How well do first-principles methods describe BaPdGe (P213)?

### Lattice constant a
| source | value | notes |
|---|---|---|
| r2SCAN | 6.807 Å | calculated |
| experiment | 6.771 Å | single crystal, single-crystal X-ray diffraction |